Calculated properties

orthorhombic Ni5Al3 in Cmmm, +1% (100) biaxial strain by OFR2 => atomic volume 11 A^3/atom
rhombohedral Mg2SeTe in R-3m, uniaxial strain ε = +1% along [1-100] by SOGGA11 => atomic volume 23 A^3/atom
cubic Cu3AsS4 in P-43m by AM05 => atomic volume 18 A^3/atom [lab value: Cu3AsS4 (Pmn21): volume = 18.46 Å³/atom (diffraction)]
chalcopyrite CuAlS2, -3% (110) biaxial strain by r²SCAN => atomic volume 18 A^3/atom [lab value: unstrained CuAlS2 (I-42d): volume = 18.57 Å³/atom (diffraction)]
V5Al in Cmmm, at 5 GPa by HISS => atomic volume 13 A^3/atom
rock-salt CaSe in Fm-3m by PET-OMAD-S (machine-learned potential) => atomic volume 25 A^3/atom
trigonal SnSTe in P-3m1 by optB88-vdW => atomic volume 28 A^3/atom
orthorhombic RbHS in Cmcm by r²SCAN+D3(BJ) => atomic volume 25 A^3/atom
cubic YPdCd4 in F-43m by r²SCAN-L => atomic volume 22 A^3/atom
tetragonal Mg2LaPd2 in I4/mmm by r²SCAN+SOC => atomic volume 21 A^3/atom
trigonal Mg2NiO3 in P-3m1 by r²SCAN => atomic volume 9 A^3/atom
YZrIr2Al in I-4m2, -2.4% uniaxial strain along [001] by vdW-DF-cx => atomic volume 20 A^3/atom